Simulation summary

Al6Re (#63) (+1.6% uniaxial strain along [100]) was studied in PET-OMAD-S (machine-learned potential), where its volume equals 16.2 A^3/atom.

Within PBEsol, Hf2SnGeO8 (P2) is found to have a volume of 12.9 A^3/atom.

L12 NbZn3 (#221) was studied in PBE, where its volume equals 15.2 A^3/atom. In experiments on it, the volume is 15.22 Å³/atom (diffraction).

Within GW (G₀W₀@PBEsol), GaIn3SSe3 (#156) (+0.8% biaxial strain in the (0001) plane) is found to have a computed lowest direct bandgap of 0.758 eV.

GeMg2Na2Se (#25) was studied in SevenNet-l3i5 (machine-learned potential) (remark: doubtful: it relaxed to a cell whose proportions differ from the given one's by over 8%), where its volume equals 27.6 A^3/atom.

scandium trichloride (#148) (+4.5% biaxial strain in the (0001) plane, other dimensions held) was studied in HSE06+D3(BJ), where its computed lowest direct bandgap equals 5.353 eV.

hcp copper (started as P-3m1) was studied in PBEsol, where its density of states within about 0.2 eV of the Fermi energy equals 0.340 states/eV per atom and its average Fermi velocity equals 9.401 10⁵ m/s.

Within PBE, AlGaLaO6Y (#146) (+3% biaxial strain in the (0001) plane) is found to have an out-of-plane strain normal to (0001) of -1.593 %.

AlFe2W (#139) was studied in PBE, where its longitudinal acoustic velocity (polycrystalline average) equals 5.938 km/s, its transverse sound velocity vt of the polycrystalline aggregate equals 3.304 km/s and its Debye temperature ΘD from the average sound velocity equals 470.2 K.

Within PET-OMAD-S (machine-learned potential), Hf3NbO8 (#25) (-0.75% uniaxial strain along [001]) is found to have an energy relative to the unstrained structure of 0.563 meV atom⁻¹ and a σ (uniaxial, tension positive) of -2.338 GPa.

Within LDA, AlAs3B2 (#187) (at 8 GPa) is found to have a density of states within about 0.4 eV of the Fermi energy of 0.256 states/eV per atom.

Within PBEsol, hexagonal lanthanum oxysulphide is found to have a computed band-gap energy of 2.97 eV.

ordered Sn0.5Ge0.5 (#44) (+2.4% uniaxial strain along [010]) was studied in revPBE, where its volume equals 31.9 A^3/atom.

Within PBE+D3(BJ), tungsten(IV) sulfide (#194) (-2.4% biaxial strain in the (0001) plane) (remark: without LO-TO splitting) is found to have an ω_max(Γ) of 450 cm⁻¹. As measured, WS2 (P63/mmc) has a highest zone-centre phonon of 438 cm⁻¹ (at 300 K, by infrared reflectance, on a pressed pellet).

N7Ti6Zr (#166) was studied in PET-OMAD-S (machine-learned potential), where its G_VRH equals 158.4 GPa, its isotropic Young's modulus in the Voigt–Reuss–Hill (VRH) scheme equals 397.1 GPa, its stiffness matrix element C11 equals 467.2 GPa, its stiffness matrix element C12 equals 151.7 GPa, its stiffness matrix element C13 equals 187.8 GPa and its stiffness matrix element C33 equals 426.9 GPa.

Within PW91, O6PbSn2Sr (#225) is found to have a B0 of 151 GPa.

Within PBEsol, CoCr2FeO6 (#146) (+1% biaxial strain in the (11-20) plane, other dimensions held) is found to have a net spin moment of 1.08 μB/atom.

A sheet of VSnSe4 (-2% uniaxial strain in its plane, at right angles to a shortest lattice vector) was studied in PBEsol (remark: doubtful), where its spin polarization around the Fermi energy equals 39.53 % and its maximum atom-resolved spin moment equals 0.632 μB.

ordered Hg0.5Zn0.5Se (#156) (+1.6% biaxial strain in the (0001) plane) was studied in r2SCAN, where its volume equals 26.6 A^3/atom.

Within LDA, ScGa2AlN4 (Cm) is found to have a computed lowest direct bandgap of 2.527 eV.

Within EAM (force field), hexagonal close-packed elemental ruthenium (-3% biaxial strain in the (10-10) plane) (remark: without LO-TO splitting) is found to have an ω_max(Γ) of 278 cm⁻¹.

rock-salt zirconium(III) nitride was studied in RPBE (remark: without LO-TO splitting), where its ω_max(Γ) equals 464 cm⁻¹.

yttrium monochloride (#164) was studied in r2SCAN+D3(BJ), where its volumetric mass density equals 3.727 g/cm³, its avg. NN distance rNN equals 2.764 Å, its lattice parameter a equals 3.678 Å, its lattice parameter c equals 9.457 Å and its average of the 3 shortest interatomic distances from the Cl site equals 2.764 Å.

Al3As3Mn6Zr (#187) (+3% biaxial strain in the (0001) plane) was studied in PBE, where its density of states within about 0.4 eV of the Fermi energy equals 0.532 states/eV per atom, its spin polarization around the Fermi energy equals -3.67 % and its maximum atom-resolved spin moment equals 2.106 μB.

CPb (#166) was studied in SCAN, where its density of states within about 0.2 eV of the Fermi energy equals 0.334 states/eV per atom and its average Fermi velocity equals 7.861 10⁵ m/s.

Within PET-OMat-S (machine-learned potential), MnNi6Pd (#123) is found to have a ΔHf of -0.04 eV atom⁻¹.

Within PBEsol, MgSc2V2Cd (Cmmm) (+2.4% biaxial strain in the (001) plane) is found to have an energy relative to the unstrained structure of 4.233 meV atom⁻¹ and a mean in-plane normal stress in the tension-positive convention of 1.470 GPa.

LaGdCuO4 (Cmmm) was studied in SevenNet-l3i5 (machine-learned potential), where its ΔHf equals -2.64 eV atom⁻¹.

Within MACE-MPA-0 (machine-learned potential), NiPtRh6 (#187) (remark: without LO-TO splitting) is found to have an ω_max(Γ) of 215 cm⁻¹.

Within r2SCAN, CaSrTa2O6 (P4/mmm) is found to have a density of states within about 0.2 eV of the Fermi energy of 0.236 states/eV per atom.

Al3CoNiRu (#99) was studied in PET-OMat-S (machine-learned potential), where its wavenumber of the lowest-lying optical phonon at the Brillouin zone centre (negative if imaginary) equals 134.5 cm⁻¹.

Within HSE06@PBE, BrF5Li6 (#10) is found to have a computed lowest direct bandgap of 4.233 eV.